Computed values

1. TiVB2 in Pmma: PBEsol energy of formation -0.88 eV per atom
2. HgGa2Se2 in R-3m: r²SCAN+rVV10 bulk modulus 27 GPa
3. O2Ti in C2/m, #12, temperature: 300: r2SCAN lattice thermal conductivity in its best direction at 300 K by the Boltzmann equation in r2SCAN 8.77 W/(m K), mean lattice thermal conductivity with one isotope of each element at 300 K by the Boltzmann equation in r2SCAN 5.63 W/(m K), share of the heat-carrying phonons' scattering that is by four-phonon collisions at 300 K by the Boltzmann equation in r2SCAN 7.8 %, free path beyond which half of the heat is carried at 300 K by the Boltzmann equation in r2SCAN 38.4 nm, lattice thermal conductivity along a at 300 K by the Boltzmann equation in r2SCAN 4.02 W/(m K), lattice thermal conductivity along b at 300 K by the Boltzmann equation in r2SCAN 8.77 W/(m K) [expt.: O2Ti (P42/mnm): thermal conductivity 6.5 W/(m K) (in the basal plane, 295 K, time-domain thermoreflectance)]
4. F6MgMnNa2 (001) surface in Pna21, #33: r²SCAN+U surface energy 0.68 J/m²
5. Cl16I3LiRb4Sn8Te in P1, #1: HSEsol, of the electrons alone, at long wavelengths refractive index 1.995, birefringence 0.445
6. As4Rb5TaTl2 in Pnma, #62: r²SCAN+rVV10 volume 34.0 Å³ per atom
7. KMo2Se6V in P-62m, #189: r2SCAN net moment 0.00 μB per atom
8. Mg2Si2Y (102) surface in P4/mmm, #123: r2SCAN work function 3.75 eV
9. AgZn2AlSe4 in I-42m: HSE06 calculated least direct gap 2.21 eV
10. alpha-quartz O2Si: r²SCAN, for one domain at 0 K size of the longitudinal piezoelectric coefficient d along c 0.0 pC/N
11. CoWZr in Imma, #74: r2SCAN volume 16.3 Å³ per atom
12. Ca4MgRu in F-43m, #216: r2SCAN volume 30.2 Å³ per atom
13. Ca9Pd in R-3: r2SCAN width of the clear window above the lowest plasmon 0.00 eV, width of the hyperbolic range of photon energy 0.00 eV, chroma C* 9, lightness L* 90, redness a* -2, yellowness b* 8
14. F12HfMgSb2 in P3, #143: rev-vdW-DF2 density 4.41 g/cm³, energy above competing phases 46 meV/atom
15. Cu6MnS8Ta in P-4m2, #115: Boltzmann equation in r²SCAN (remark: without scattering by spins) ratio of the best direction's lattice thermal conductivity to the worst's at 300 K by the Boltzmann equation in r2SCAN 1.05, lattice thermal conductivity in its worst direction at 300 K by the Boltzmann equation in r2SCAN 5.21 W/(m K), mean lattice thermal conductivity at 300 K by the Boltzmann equation in r2SCAN 5.30 W/(m K)
16. Hf3Se5Te in P31m, #157: r²SCAN+rVV10 electron mass in the lightest direction 0.37 mₑ, electron mass in the heaviest direction 1.66 mₑ, electrons' distance to the next band at their edge 1.29 eV, electrons' least distance to the next band, among the states near their edge 0.37 eV, distance from the electrons' edge to the other spin's 0.00 eV, hole mass in the lightest direction 0.25 mₑ